DFT results

r²SCAN run on Be₂SnSiAs₄ [#82] finished: B_0 = 75 GPa
r²SCAN run on Sr3In2Ge [Cmcm] finished: B_0 = 33 GPa
r2SCAN+rVV10 run on gadolinium indium oxide (Gd₃InO₆) [#206] finished: B_0 = 147 GPa
r²SCAN run on Y₅Co₂Au intermetallic [#140] finished: B_0 = 65 GPa
r²SCAN run on Y₅Sn₃ intermetallic [#193] finished: B_0 = 66 GPa
r²SCAN run on Zr₆CoAl₂ intermetallic [#189] finished: B_0 = 109 GPa
r²SCAN run on barium zinc germanide (Ba₂Zn₆Ge₃) [#189] finished: B_0 = 54 GPa
r²SCAN run on gadolinium tantalum oxide (GdTa₄O₁₂) [#6] finished: B_0 = 115 GPa
r²SCAN run on Li₂BaPt intermetallic [#160] finished: B_0 = 32 GPa
r2SCAN+rVV10 run on La₃Te₂S [#164] finished: B_0 = 67 GPa
r2SCAN+U run on rhombohedral CuFeO₂ finished: B_0 = 161 GPa [experiment: bulk modulus 156 GPa (delafossite, powder, 3rd-order Birch-Murnaghan fit, high-pressure XRD)]
r²SCAN run on Ba3PdIn2 [C2/c] finished: B_0 = 25 GPa
r2SCAN+rVV10 run on barium bismuth arsenide (BaBiAs₂) [#12] finished: B_0 = 36 GPa
r²SCAN run on calcium cobalt nitride (CaCoN) [#131] finished: B_0 = 109 GPa
r2SCAN+rVV10 run on La₁₁Cu₄In₉ intermetallic [#65] finished: B_0 = 55 GPa
r2SCAN+rVV10 run on Na₂Y₂B₂TeO₁₀ [#14] finished: B_0 = 108 GPa
r2SCAN+rVV10 run on LiInTeS [#24] finished: B_0 = 35 GPa
r²SCAN run on AlN [Fm-3m] finished: B_0 = 276 GPa [experiment: bulk modulus 295 GPa (powder, diamond anvil cell equation of state)]
GGA-PBEsol run on ZrTa2C3 [P-3m1] finished: B_0 = 307 GPa
r2SCAN+rVV10 run on Na₃PO₄ [#31] finished: B_0 = 58 GPa
r²SCAN run on ZrTaOs [P4/nmm] finished: B_0 = 195 GPa
r2SCAN+D4 run on SbSiTe₃ [#148] finished: B_0 = 23 GPa
r²SCAN run on titanium vanadium carbide (Ti₂V₂C₃) [#12] finished: B_0 = 214 GPa
r2SCAN+rVV10 run on cesium gold arsenide (Cs₃Au₃As₂) [#166] finished: B_0 = 24 GPa